Crystal & Space group & Case & Method & Remark & Result & experimental value \\
\hline
orthorhombic AlGa$_2$N$_3$ & Cmc2$_1$ & biaxially strained by -2.4% in the (001) plane, cell otherwise fixed & GGA-PBEsol & - & computed direct gap E$_g$,dir 2.833 eV & AlGa2N3 (alloy, P63mc): band gap = 4.09 eV (film, photoluminescence peak) \\
monoclinic AlScGaInO$_6$ & Cm & (001) in-plane biaxial strain of +0.75% & GGA-PBEsol & - & computed E$_g$ 2.48 eV & - \\
orthorhombic AlGa$_2$As$_3$ & Imm2 & +0.8% strain applied along the [010] axis & GLLB-SC & - & effective mass of electrons 0.06 m_e & - \\
cubic AlLu$_4$LiSe$_8$ & F-43m & - & GGA-PBEsol & - & effective mass of electrons 0.27 m_e & - \\
SiGe & Pmma & - & HSE & - & computed E$_g$ 0.94 eV & Si0.5Ge0.5 (alloy, amorphous): optical gap = 1.43 eV (film, hydrogenated a-Si,Ge:H, about 50 at.% Ge, magnetron sputtered, Tauc plot) \\
monoclinic In$_3$NPAs & Cm & +1.6% uniaxial deformation along [001], cell otherwise fixed & PET-OMAD-S (machine-learned potential) & - & strain energy 1.727 meV/atom; uniaxial stress (+ tensile, − compressive) 1.532 GPa & - \\
rhombohedral HgKBr$_3$ & R3c & - & revPBE+D3(BJ) & doubtful & harmonic mean of the directional hole effective masses 0.806 m_e & - \\
HfTiZr2O8 & P-42m & -2% uniaxial strain along [001] & GGA-PBEsol & - & cell volume per atom 10.6 Å^3/atom & - \\
tetragonal Fe$_5$Hf$_3$B$_2$ & P4/mbm & - & GGA-PBE & - & cell volume per atom 12.2 Å^3/atom & - \\
monoclinic Si$_5$GeN$_8$ & Cc & -2.4% strain applied along the [100] axis & GGA-PBEsol & - & strain energy 6.106 meV/atom; uniaxial stress (+ tensile, − compressive) -7.359 GPa & - \\
orthorhombic SnZrCa$_2$O$_6$ & Pmm2 & - & GGA-PBE & - & effective mass of electrons 0.41 m_e & - \\
monoclinic MoTiS$_4$ & Pm & - & GFN1-xTB (tight binding) & - & electronic density of states near the Fermi level (within about 0.2 eV) 0.621 states/eV per atom; Hill-averaged shear modulus G$_H$ 18.31 GPa; E$_{Hill}$ 48.96 GPa; ν$_{VRH}$ 0.337 & - \\
β-Si3N4 & P63/m & - & DFT-LDA & doubtful: it includes the strain energy of another functional's geometry & E$_f$ -1.48 eV/atom & formation enthalpy = -828 kJ/mol (powder, 298.15 K, fluorine combustion calorimetry) \\
cubic gallium selenide & Fm-3m & - & GGA-PBE & - & cell volume per atom 21.1 Å^3/atom & GaSe (P63/mmc): volume = 24.24 Å³/atom (diffraction) \\
hcp gold & P6$_3$/mmc & - & GGA-PBE & without LO-TO splitting & highest-frequency Γ mode without LO–TO splitting 135 1/cm & - \\
trigonal SnSiC$_2$ & P3m1 & - & GGA-PBEsol & - & effective mass of electrons 0.39 m_e & - \\
gallium arsenide & - & - & GFN1-xTB (tight binding) & - & B$_0$ 56 GPa & bulk modulus = 74.8 GPa (zincblende) \\
cubic cesium lead bromide & Pm-3m & at the lattice parameters of CsPbI$_3$ & HSE & - & computed E$_g$ 2.85 eV & - \\
cubic Mo$_2$CsSe$_6$ & Fd-3m & - & SevenNet-0 (machine-learned potential) & - & cell volume per atom 31.4 Å^3/atom & - \\
rhombohedral Cu$_2$AgPt & R3m & at the lattice parameters of NiAgCu$_2$ & GGA-PBE & - & electronic density of states near the Fermi level (within about 0.2 eV) 0.310 states/eV per atom; Fermi-surface average of v$_F$ 9.369 10⁵ m/s & - \\
orthorhombic W$_3$VGe$_4$Si$_4$ & Imm2 & 2.5 GPa & GGA-PBE & - & cell volume per atom 14.2 Å^3/atom & - \\
tetragonal CdSiSb$_2$ & P4/mmm & at the lattice parameters of ZnSiSb$_2$ & r²SCAN & - & electronic density of states near the Fermi level (within about 0.2 eV) 0.442 states/eV per atom & - \\
rhombohedral sodium indate & R-3m & (0001) in-plane biaxial strain of +1.6% & GLLB-SC & - & computed E$_g$ 4.13 eV & unstrained NaInO2 (R-3m): band gap = 3.9 eV (powder) \\
Li2HOCl & Pnma & - & WC & doubtful: it includes the strain energy of another functional's geometry & E$_f$ -1.71 eV/atom & - \\
orthorhombic MgBaLi$_4$Si$_2$ & Pmm2 & - & GGA-PBEsol & - & E$_f$ -0.21 eV/atom & - \\
tetragonal TiHfPb$_2$O$_6$ & P4mm & - & rSCAN & doubtful & effective mass of electrons 1.02 m_e & - \\
orthorhombic GeTi$_2$O$_6$ & C222 & - & PBE+U & doubtful & harmonic mean of the directional hole effective masses 2.445 m_e & - \\
LiBiS3 & R-3c & - & SevenNet-l3i5 (machine-learned potential) & doubtful: it relaxed to a cell whose proportions differ from the given one's by over 8% & wavenumber of the lowest-lying optical phonon at the Brillouin zone centre (negative if imaginary) -108.2 1/cm & - \\
hexagonal Zn$_3$ScC$_2$ & P6/mmm & - & PET-OMat-S (machine-learned potential) & - & C$_{44}$ 36.09 GPa & - \\
V2W2CN3 & Pmm2 & +1% biaxial strain in the (001) plane & MACE-MPA-0 (machine-learned potential) & - & strain energy 3.864 meV/atom; mean in-plane stress σ$_∥$ (positive = tensile) 6.431 GPa & - \\
orthorhombic TiGeO$_4$ & Cmmm & biaxially strained by +2% in the (100) plane, cell otherwise fixed & GGA-PBE & - & average distance from each atom to its closest neighbor 1.954 Å; shortest Ti–X distance (X in the first shell) 1.960 Å; longest Ti–neighbour distance in the first coordination sphere 2.061 Å & - \\
rock-salt nickel oxide & - & - & GGA-PBEsol & not the ground state & cell volume per atom 8.6 Å^3/atom & volume = 9.08 Å³/atom (diffraction) \\